Calculated properties

WC run on 3C-SiC (F-43m), +4.5% biaxial strain in the (111) plane finished: volume = 11.3 Å³ per atom [lab value: unstrained SiC (F-43m): volume 10.35 Å³/atom (diffraction)]